Calculated properties

Within r²SCAN+D3(BJ), C5H10CdN4O4S2 in P212121 (at 6 gigapascals) is found to have a mean atomic volume of 9 Å^3/atom.
Within EAM (force field), face-centered cubic Ta is found to have a mean atomic volume of 18 Å^3/atom. When Ta (P-421m) is measured, the volume is 18.44 Å³/atom (295 K, diffraction).
Within GGA-PBEsol, FeRhAg in P4/nmm (remark: not the ground state) is found to have a mean atomic volume of 14 Å^3/atom.
MnPdGa2 in P4/mmm was studied in MS2 (remark: not the ground state), where its mean atomic volume equals 14 Å^3/atom.